Task: estimate the r2SCAN+SOC result for RhRu2 (space group P6_3/mmc).
Answer: calculated band gap 0.00 eV

In the lab, CrB (Cmcm) shows a volume of 8.50 Å³/atom (diffraction).
Task: estimate the PET-OMAD-S (machine-learned potential) result for orthorhombic CrB.
Answer: volume 8.1 Å³ per atom

Task: estimate the MACE-MPA-0 (machine-learned potential) result for La6As3P (space group Cm).
Answer: bulk modulus 34 GPa

Q: What does PBEsol give for LiNaSeO4 (space group I-4)?
A: The elastic constant C33 is 34.74 GPa, the elastic constant C44 is 11.32 GPa, the Poisson's ratio (Hill average) is 0.361, the longitudinal speed of sound in a polycrystal is 4.096 km/s, the transverse speed of sound in a polycrystal is 1.910 km/s and the elastic Debye temperature is 259.7 K.

Q: What does HISS give for MnNi5 (space group Cmmm) (remark: doubtful)?
A: The lowest optical phonon at the zone centre (negative if imaginary) is 146.6 cm⁻¹.

Task: estimate the EAM (force field) result for AuFePd2 (space group P4/mmm).
Answer: bulk modulus 173 GPa

When InLiTe2 (chalcopyrite, I-42d) is measured, the band gap is 1.46 eV.
Q: What does MS1 give for InLiTe2 (space group P-3m1)?
A: The calculated smallest direct gap is 1.085 eV.

Task: estimate the PBEsol result for GaCuLaCa (space group F-43m).
Answer: bulk modulus 53 GPa

Q: What does AM05 give for TaNbCo6Al4 (space group I4/mmm) (-2.25% biaxial strain in the (001) plane)?
A: The density of states within about 0.4 eV of the Fermi level is 0.555 states/eV per atom.

Q: What does r2SCAN+SOC give for SnGaPt10 (space group P-1) (remark: doubtful: it includes the strain energy of another functional's geometry)?
A: The energy of mixing from Pt5Sn and Pt5Ga in the C2/m structure is 3.730 meV/atom.

Task: estimate the PET-OMat-S (machine-learned potential) result for RuLu2LiO6 (space group P2_1/c).
Answer: lowest optical phonon at the zone centre (negative if imaginary) 59.41 cm⁻¹

Measurements on unstrained HfSrO3 (cubic perovskite, Pm-3m) find a band gap of 6.1 eV.
Q: What does HSE06 give for HfSrO3 (space group Cmcm) (+3% (001) biaxial strain, out-of-plane dimension fixed)?
A: The calculated band gap is 4.60 eV.

Q: What does DD-RSH-CAM give for TlLiO (space group R-3m)?
A: The calculated smallest direct gap is 2.768 eV.

Task: estimate the LDA result for InTi5 (space group P4/mmm).
Answer: volume 16.7 Å³ per atom

Q: What does PBEsol give for Nb5MoN6 (space group P-6m2)?
A: The calculated band gap is 0.00 eV.

Q: What does HSE12s give for CrY2N (space group R-3m)?
A: The transverse speed of sound in a polycrystal is 2.925 km/s and the elastic Debye temperature is 350.0 K.

Q: What does HSE06 give for ScIn2Cu3O6 (space group C2/m) (remark: doubtful: it includes the strain energy of another functional's geometry)?
A: The energy of formation is -1.64 eV per atom.

Task: estimate the PBEsol result for GeSiC2 (space group R3m).
Answer: lowest optical phonon at the zone centre (negative if imaginary) 163.2 cm⁻¹, mean lattice thermal conductivity at 300 K 188.1 W/(m K), lattice thermal conductivity across the c axis at 300 K 216.2 W/(m K), lattice thermal conductivity along the c axis at 300 K 131.9 W/(m K) and mean lattice thermal conductivity at 300 K with a single isotope of each element 241.4 W/(m K)

Q: What does PBEsol give for Li2Ca2SbBi (space group P-6m2) (remark: without LO-TO splitting)?
A: The top optical phonon is 393 cm⁻¹.

Task: estimate the WC result for Sn5S3Se2 (space group R-3m).
Answer: energy of formation -0.57 eV per atom

As measured, CdS0.8Te0.2 (alloy, wurtzite, P63mc) has an optical gap of 2.0 eV (film, direct allowed transition, optical transmission).
Task: estimate the HSE06 result for Cd5S4Te (space group I-4m2).
Answer: calculated smallest direct gap 1.384 eV

Q: What does evGW0@r2SCAN give for Au2InAsSe4 (space group P1)?
A: The calculated smallest direct gap is 1.431 eV.

Q: What does EV93 give for BaSe2S (space group Cc)?
A: The hole mass (harmonic mean over directions) is 0.783 m_e.

As measured, AuSn (P63/mmc) has a formation enthalpy of -30.5 kJ/mol (at 273 K, by metal solution calorimetry).
Q: What does LAK give for delta-AuSn (space group P63/mmc) (remark: doubtful: it includes the strain energy of another functional's geometry)?
A: The energy of formation is 0.04 eV per atom.